rhombohedral Al₂InYN₄ (space group R3m, No. 160), (112̄0) surface plane, t_film = 4.7 Å
functional: DFT-PBE
electron affinity: 3.11 eV

cubic CdCuBe₄ (space group F4̄3m, No. 216), v_Be[0], 24 atoms per supercell
functional: WC
remark: doubtful
density of states within about 0.4 eV of the Fermi level: 0.143 states/eV per atom

monoclinic ZrHfCs₄IBr₁₁ (space group Cm, No. 8)
functional: DFT-PBE
calculated band gap: 2.42 eV

L12 PdFe₃ (space group Pm3̄m, No. 221), (111) surface plane, t_film = 6.4 Å
functional: r2SCAN+rVV10
work function: 4.84 eV

fcc Ru
functional: DFT (LDA)
volume: 13.2 Å³/atom
measured: Ru (P63/mmc): volume 13.55 Å³/atom (diffraction)

tetragonal Al₅P₄As (space group I4̄, No. 82), (100) surface plane, t_film = 8.7 Å
functional: PBE+D3(BJ)
remark: doubtful: it includes the strain energy of another functional's geometry
surface energy: 1.67 J/m2

hexagonal La2O3 (space group P-3m1), (0001) surface, 6.0 Å film
functional: DFT-PBE
electron affinity: 1.30 eV
measured: La2O3 (P-3m1): electron affinity 1.9 eV

trigonal Sn₃ZrS₄Se₄ (space group P3m1, No. 156), Bi_S (site 1 of 4), substitution level 1/12
functional: BLYP
remark: doubtful: the moment doesn't fit the electron count, so bands are partly filled on this k-mesh
net spin moment of the cell: 0.746 μB
largest spin moment on one atom: 0.152 μB

trigonal Al₂NP (space group P3m1, No. 156), (112̄0) surface plane, t_film = 6.9 Å
functional: DFT-PBE
ionization energy: 5.29 eV

orthorhombic Al₂InPAs₂ (space group Imm2, No. 44), Al_As[0] (next to 4 Al), 30 atoms per supercell
functional: DFT-PBE
mean outward shift of the defect site's first shell of neighbours: 0.090 Å
largest shift of a host atom: 0.111 Å

trigonal AlGaInAs₃ (space group P3m1, No. 156), (112̄0) surface plane, t_film = 4.1 Å
functional: HSE06@PBE
calculated smallest direct gap: 2.414 eV

RhPt (space group P4/mmm), (110) surface, 7.7 Å film
functional: DFT-PBEsol
mean distance to the nearest neighbour: 2.678 Å
distance between the film's outermost nuclei: 5.660 Å
shortest distance between two atoms: 2.676 Å